ordered PbS0.8Se0.2 (R3m, no. 160), in the Hg5S4Se lattice by MACE-MPA-0 (machine-learned potential) (remark: without LO-TO splitting) => top optical phonon 314 cm-1
HfIr3 (Pm-3m) by DFT (r2SCAN) (remark: without LO-TO splitting) => top optical phonon 175 cm-1
V-Ir compound VIr (Pm-3m, no. 221) by PET-OMat-S (machine-learned potential) (remark: without LO-TO splitting) => top optical phonon 115 cm-1
Y-Sc-Au-Ag compound YScAuAg (P4mm, no. 99) by DFT-PBEsol (remark: without LO-TO splitting) => top optical phonon 206 cm-1
strontium hafnate (SrHfO3) (Cmcm, no. 63) by DFT (r2SCAN) (remark: without LO-TO splitting) => top optical phonon 742 cm-1
Hg4ZnSe2Te3 (R3m, no. 160) by SG4 (remark: without LO-TO splitting) => top optical phonon 176 cm-1
Fr4ZnAs2 (R-3m), on the lattice of Fr4ZnP2 by HISS+SOC (remark: without LO-TO splitting) => top optical phonon 340 cm-1
La-Au-Sn compound LaAu4Sn (P6/mmm, no. 191) by hybrid DFT (HSE06) (remark: without LO-TO splitting) => top optical phonon 136 cm-1
ZrNb2CN2 (I4/mmm, no. 139) by MACE-MPA-0 (machine-learned potential) (remark: without LO-TO splitting) => top optical phonon 544 cm-1
RbScCdBr6 (rubidium scandium cadmium bromide) (P312, no. 149) by DFT (r2SCAN) (remark: without LO-TO splitting) => top optical phonon 251 cm-1
1T-PtS2 (P-3m1) by DFT (LDA) (remark: doubtful: it relaxed to a cell whose proportions differ from the given one's by over 8%; without LO-TO splitting) => top optical phonon 338 cm-1; vs experiment: PtS2 (P-3m1): highest zone-centre phonon = 343 cm⁻¹ (film, Raman)
Ag2SI4 (I4/m, no. 87) by DFT (r2SCAN) (remark: without LO-TO splitting) => top optical phonon 163 cm-1
Ca4Zn (I4/m), on the lattice of Sr4Zn by DFT-PBEsol (remark: without LO-TO splitting) => top optical phonon 123 cm-1
layered LiCoO2 (R-3m), +3.6% uniaxial strain along [1-100] by DFT-PBEsol (remark: without LO-TO splitting) => top optical phonon 575 cm-1; vs experiment: unstrained LiCoO2 (rhombohedral layered, R-3m): highest zone-centre phonon = 595 cm⁻¹ (Raman spectroscopy)
Pt6AuSb (platinum gold antimonide) (Fm-3m, no. 225) by SG4 (remark: without LO-TO splitting) => top optical phonon 185 cm-1
Sr4Zr3PbO12 (strontium zirconium lead oxide) (Im-3m, no. 229) by MACE-MPA-0 (machine-learned potential) (remark: without LO-TO splitting) => top optical phonon 755 cm-1
ScIn3Se6 (scandium indium selenide) (R3m, no. 160) by rVV10 (remark: without LO-TO splitting) => top optical phonon 251 cm-1
BaCuIn (P-6m2) by DFT (r2SCAN) (remark: without LO-TO splitting) => top optical phonon 138 cm-1
Cu-Au-Sn compound CuAuSn (I4/mmm, no. 139), under biaxial strain of +0.5% in the (001) plane by hybrid DFT (HSE06) (remark: without LO-TO splitting) => top optical phonon 172 cm-1
L12 TiIr3 (Pm-3m, no. 221), under biaxial strain of -2% in the (111) plane by hybrid DFT (HSE06) (remark: without LO-TO splitting) => top optical phonon 240 cm-1
tetragonal CHN (I4mm), at 3 GPa by vdW-DF-C09 (remark: without LO-TO splitting) => top optical phonon 2775 cm-1
Y2Cu2GeSn (P3m1, no. 156) by PET-OMAD-S (machine-learned potential) (remark: without LO-TO splitting) => top optical phonon 212 cm-1
Tl2Ga2S3Te (P3m1, no. 156), pressure: 0.5 GPa by r2SCAN+D3(BJ) (remark: without LO-TO splitting) => top optical phonon 280 cm-1
argyrodite Li6PO5Br by SOGGA (remark: without LO-TO splitting) => top optical phonon 1009 cm-1
SnPtTe4 (tin platinum telluride) (Imma, no. 74) by DFT-PBEsol (remark: without LO-TO splitting) => top optical phonon 177 cm-1
Sr2LaTaO6 (strontium lanthanum tantalum oxide) (R-3, no. 148) by GAM (remark: without LO-TO splitting) => top optical phonon 726 cm-1
seleninyl fluoride (SeOF2) (Pca2_1, no. 29) by PET-OMAD-S+D3(BJ) (machine-learned potential) (remark: without LO-TO splitting) => top optical phonon 907 cm-1
Cd2SnGeP4 (I-4), +3.6% biaxial strain in the (100) plane by MACE-MPA-0+D3(BJ) (machine-learned potential) (remark: without LO-TO splitting) => top optical phonon 324 cm-1
Co-Ni-Zn compound CoNiZn2 (P4/mmm, no. 123) by DFT (r2SCAN) (remark: without LO-TO splitting) => top optical phonon 264 cm-1
Ni-Cu-Ag compound NiCuAg3 (Cm, no. 8), pressure: 8 GPa by EAM (force field) (remark: without LO-TO splitting) => top optical phonon 211 cm-1
ordered SrS0.25Se0.75 (Pmmm, no. 47) by PET-MAD-S 1.6+D3(BJ) (machine-learned potential) (remark: without LO-TO splitting) => top optical phonon 219 cm-1
MgSiO3 (R3c), at 6 GPa by DFT (r2SCAN) (remark: without LO-TO splitting) => top optical phonon 887 cm-1; vs experiment: MgSiO3 (R-3) at ambient pressure: highest zone-centre phonon = 802 cm⁻¹ (powder, 293 K, Raman spectroscopy)